First-principles data

1. Ga$_2$AsN in No. 115: DFT-r2SCAN density 5.767 g/cm^3, avg. NN distance r$_{NN}$ 2.137 Å, average distance from N to its 4 nearest neighbors 2.062 Å, average distance from As to its 4 nearest neighbors 2.363 Å
2. indium gallium magnesium oxide (InGaMgO$_4$) in No. 160, N$_{\mathrm{O}}$ center (next to 3 In and 1 Mg), 25% N-doped: PBE+rVV10L total spin magnetic moment of the cell 1 μB, largest local magnetic moment (spin contribution) 0.610 μB
3. ordered Sn$_{1.5}$Ge$_{0.5}$C in No. 156, (11$\bar{2}$0)-oriented surface, 7.5 Å thick film: DFT-r2SCAN EA 4.15 eV
4. tantalum tungsten selenide (TaWSe$_4$) in No. 187, P$_{\mathrm{Se}}$ center (next to 3 W), 1 out of 16: vdW-DF2 (remark: doubtful: it includes the strain energy of another functional's geometry) substitutional energy 0.98 eV
5. Ta$_3$CN$_2$ in No. 155, Ti$_{\mathrm{Ta}}$ center, 1 out of 12: DFT (LDA) (remark: doubtful: it includes the strain energy of another functional's geometry) substitutional energy -0.11 eV
6. GaBP$_2$ in No. 160, Cd$_{\mathrm{Ga}}$ center, 1 out of 7: PET-MAD-S 1.6+D3(BJ) (machine-learned potential) substitutional energy 2.12 eV
7. ordered InP$_{0.5}$As$_{0.5}$ in No. 156, (11$\bar{2}$0)-oriented surface, 8.4 Å thick film: DFT-PBEsol avg. NN distance r$_{NN}$ 2.543 Å, film thickness measured between the outermost atomic centers 7.010 Å, minimum distance between any two atoms 2.496 Å
8. Cr3Si-type V$_3$As: DFT-PBE (remark: doubtful: it includes the strain energy of another functional's geometry) formation energy per atom -0.44 eV per atom
9. titanium tin sulfide (Ti$_2$Sn$_3$S$_{10}$) in No. 12, ultrathin sheet, 1-layer slab: PBE+D3(BJ) EA 5.49 eV
10. Tl2BiAsCl8 in Immm: SevenNet-l3i5 (machine-learned potential) maximum zone-centre vibrational frequency of the computational cell 251.4 1/cm
11. cadmium antimonide (CdSb) in No. 61, Al$_{\mathrm{Cd}}$ center, 12.5% Al-doped: DFT-PBEsol computed energy separation between the highest filled and lowest empty states 0.000 eV
12. VRuSi in F-43m: DFT-PBEsol formation energy per atom -0.25 eV per atom
13. hafnium zirconium nitride (HfZrN) in No. 31, Nb$_{\mathrm{Zr}}$ center, 1 out of 8: DFT (LDA) (remark: doubtful: it includes the strain energy of another functional's geometry) substitutional energy 0.51 eV
14. Sn$_2$Si$_4$C$_5$Ge in No. 6, Bi$_{\mathrm{Sn}}$ center (4-fold site), 1 out of 4: DFT (LDA) density of states N(E) averaged over approximately E$_F$ ± 0.4 eV 0.138 states/eV per atom
15. iridium phosphide (Ir$_2$P), slab model of the (111) surface, t ≈ 10 Å, outermost Ir atoms replaced with Rh: optB88-vdW work function 4.85 eV
16. titanium niobium oxide (TiNbO$_4$) in No. 113: DFT (LDA) density of states N(E) averaged over approximately E$_F$ ± 0.4 eV 0.509 states/eV per atom
17. GeAs, ultrathin sheet: DFT-PBE avg. NN distance r$_{NN}$ 2.480 Å, thickness excluding van der Waals radii 5.096 Å, cell length a 3.819 Å, b 22.20 Å, average distance from As to its 3 nearest neighbors 2.489 Å
18. alpha-Si$_3$N$_4$, neutral H$_{\mathrm{i}}$ center, 28-site supercell: DFT-r2SCAN computed largest eigenvalue gap in the neighborhood of the Fermi level 5.000 eV, computed energy separation between the highest filled and lowest empty states 0.000 eV; vs experiment: undoped Si3N4 (P31c): optical gap 5.6 eV (powder, diffuse reflectance edge)
19. scandium bismuth iron oxide (ScBiFe$_2$O$_6$) in No. 146, Ti$_{\mathrm{Sc}}$ center, 1 out of 4: DFT-PBE (remark: not the ground state) cell length a 5.428 Å, lattice parameter c 14.50 Å, mean dopant-site bond length (CN = 6) 2.014 Å, relative change in volume per atom 0.314 %
20. ordered Zn$_{0.25}$Cd$_{0.75}$O in No. 221: MACE-MPA-0 (machine-learned potential) cell volume per atom 12.9 Å3/atom
21. strontium zirconium titanium oxide (Sr$_2$ZrTiO$_6$) in No. 123: MACE-MPA-0+D3(BJ) (machine-learned potential) formation energy per atom -3.39 eV per atom
22. cobalt nickel silicide (CoNiSi$_4$) in No. 123, neutral Va$_{\mathrm{Ni}}$ center, 24-atom supercell, referenced to the pure elements: SCAN (remark: doubtful: it includes the strain energy of another functional's geometry) ΔE$_f$ 2.87 eV
23. wurtzite SiC, (10$\bar{1}$0)-oriented surface, 10.6 Å layer with hydrogen surface passivation: DFT-PBEsol EA 2.33 eV
24. HfZrGe$_2$O$_8$ in No. 119: MACE-MPA-0 (machine-learned potential) single-crystal elastic constant C44 76.91 GPa, maximum zone-centre vibrational frequency of the computational cell 850.5 1/cm, ν$_H$ 0.325, polycrystalline longitudinal elastic wave velocity v$_l$ 6.890 km/s, v$_t$ (polycrystal) 3.506 km/s, Debye temperature from elastic wave velocities 510.4 K